First-principles data

compound	space group	case	theory	remark	result	experiment
FeCo3PtNi3	R-3m, no. 166	Mn-for-Fe substitution, 1-in-4 replacement	r2SCAN	-	lattice constant a 5.058 Å; lattice constant c 12.52 Å; mean distance from the doped site to its 12 nearest neighbours 2.567 Å; change in volume per atom 0.486 %	-
PdAu6In2	C2/m	(010) surface, 6.2 Å film	r2SCAN	-	work function 4.76 eV	-
CaCo4As2	P4_2/mnm, no. 136	(001) facet, thickness t = 9.0 Å	HISS	-	density of states within about 0.2 eV of the Fermi level 0.058 states/eV per atom; spin polarisation near the Fermi level 99.82 %	-
BaPd4Ge4	I4/m	-	optB86b-vdW	doubtful: it includes the strain energy of another functional's geometry	formation energy -0.52 eV/atom	-
CaFeIrP2	I-4m2, no. 119	neutral P antisite on the Fe site, 25 atoms per supercell	LDA	-	density of states within about 0.4 eV of the Fermi level 0.508 states/eV per atom	-
W2MoAl3N6	P3m1, no. 156	-	HSE06	-	largest spin moment on one atom 0.558 μB	-
Hf3TiNi4Ga2Bi2	C2	-	r2SCAN	-	hole mass (harmonic mean over directions) 0.620 m_e; energy of mixing from Hf2Ni2GaBi and Ti2Ni2GaBi in the I-42d structure 5.963 meV/atom	-
UPdSb2	P4/nmm, no. 129	neutral Pd antisite on the Sb site (4-fold site), 32 atoms per supercell	PBEsol	-	density of states within about 0.4 eV of the Fermi level 1.775 states/eV per atom; spin polarisation near the Fermi level 1.40 %; net spin moment of the cell 0.385 μB; largest spin moment on one atom 1.864 μB	-
Sr2Ir2Si	C2/c	(010) surface, 9.2 Å film	vdW-DF-cx	-	work function 1.84 eV	-
PdPtGe	P4/nmm, no. 129	-	PBEsol	without LO-TO splitting	highest zone-center phonon 283 cm-1	-
ScPdP	P-62m, no. 189	(10-10) facet, thickness t = 17.0 Å	HSE06	-	work function 2.73 eV	-
In3Ga2AlAs6	Pm, no. 6	neutral In vacancy defect (site 1 of 3), relative to the pure elements, supercell of 24 atoms	r2SCAN+D4	doubtful	formation energy 3.50 eV	-
BaCuSb	P63/mmc	(11-20) surface, 4.5 Å film	r2SCAN	-	mean distance to the nearest neighbour 2.720 Å; distance between the film's outermost nuclei 2.493 Å; shortest distance between two atoms 2.477 Å	-
TiNiGa	P-62m, no. 189	-	PBEsol	-	volume 13.5 Å³/atom	volume 14.08 Å³/atom (diffraction)
L12 Fe3Ga	-	-	HSE06	-	magnetic moment 2.12 μB/atom	-
Ta4FeCo	I422, no. 97	neutral Ta antisite on the Fe site, 24 atoms per supercell	HISS	-	density of states within about 0.4 eV of the Fermi level 0.578 states/eV per atom	-
ZrV2B2	I4/mmm, no. 139	(100) facet, thickness t = 10.2 Å	LDA	-	work function 4.40 eV	-
LaPdAuGe2	P4/nmm, no. 129	-	HSE06	-	calculated band gap 0.00 eV	-
SnGe2	Cm, no. 8	As-for-Ge substitution (site 6 of 8), 1-in-24 replacement	PBEsol	-	substitution energy 0.40 eV	-
ε-iron monosilicide	-	Cu-for-Si substitution, 1-in-16 replacement	r2SCAN+rVV10	doubtful: the moment doesn't fit the electron count, so bands are partly filled on this k-mesh	net spin moment of the cell 20.47 μB; largest spin moment on one atom 2.161 μB	-
AgAuCuSn	P2_1/m, no. 11	-	r2SCAN	-	formation energy 0.02 eV/atom	-
Li2YBiTe4	P2/m, no. 10	neutral Y vacancy defect, relative to the pure elements, supercell of 32 atoms	PET-OMat-S (machine-learned potential)	-	formation energy 5.90 eV	-
Pb8Se3TeS4	Pm, no. 6	-	PBEsol	-	formation energy -0.50 eV/atom	-
LaPt	Fm-3m, no. 225	-	r2SCAN+SOC	-	volume 27.0 Å³/atom	-
FeSeS	P213	(001) surface, 8.3 Å film	PBEsol	-	surface energy 1.22 J/m2	-
Ru6NiAl7	R-3	Sn substituting for Al (next to 2 Ni and 6 Ru), 1 in 14	TM	-	density of states within about 0.4 eV of the Fermi level 0.653 states/eV per atom	-
K2NiO2	-	(110) slab, ca. 11 Å thick, outermost nickel exchanged for cobalt	rev-vdW-DF2+U	-	largest spin moment on one atom 2.465 μB	-
Nb4VGa3	I4/mcm, no. 140	-	HISS	-	calculated band gap 0.00 eV	-
ZrPS	C2/m, no. 12	Te-for-S substitution, 1-in-10 replacement	LDA	-	density of states within about 0.4 eV of the Fermi level 0.210 states/eV per atom	-
ZrNi4Ag	F-43m, no. 216	Au-for-Ag substitution, 1-in-4 replacement	PET-OMat-S (machine-learned potential)	-	substitution energy -0.61 eV	-
CdO (cadmium oxide)	P6_3/mmc, no. 194	(10-11) facet, thickness t = 8.2 Å	LDA	-	electron affinity 5.81 eV	-
Rb2MgCl2Br2	I4/mmm	(100) surface, 12.5 Å film	HSEsol	-	calculated band gap 4.83 eV	-